* ScWO4 in Cmmm: r2SCAN+U energy of formation -2.92 eV/atom
* orthorhombic Sb2O3 in Pccn: r2SCANh energy of formation -1.39 eV/atom; vs measured: formation enthalpy = -708.7 kJ/mol (298 K, assessed thermochemical value)
* Ag3PS4 in Pmn21: r²SCAN energy of formation -0.27 eV/atom
* orthorhombic Sr3TiO5 in Pmmn: r²SCAN energy of formation -3.19 eV/atom